Computed values

Crystal, Symmetry, Case, Method, Remark, Highest optical phonon frequency at Γ [cm⁻¹], expt.
Cs2KCuF6, Fm-3m, -, r²SCAN, without LO-TO splitting, 491, -
intermetallic BaPt₄Cd, F-43m, +2% biaxial strain in the (001) plane, r²SCAN, without LO-TO splitting, 188, -
TiCu2Al, F-43m, on the lattice of TiCu2Ga, HSE06, without LO-TO splitting, 352, -
Ba₂ScTaO₆ (barium scandium tantalum oxide), P4/mmm, -, HSE06, without LO-TO splitting, 802, -
Zn4Si, Im-3m, -, HSE06, without LO-TO splitting, 351, -
t-lanthanum orthovanadate, -, -, PBEsol, without LO-TO splitting, 869, "LaVO4 (monoclinic monazite, P21/c): highest zone-centre phonon = 874.1 cm⁻¹ (powder, 300 K, Raman spectroscopy)"
AuSnSb₂ (gold tin antimonide), Cmmm, at 0.5 GPa, PET-OMat-S (machine-learned potential), without LO-TO splitting, 133, -
rocksaline MgMoN₂, -, at 12 GPa, PBEsol, without LO-TO splitting, 820, -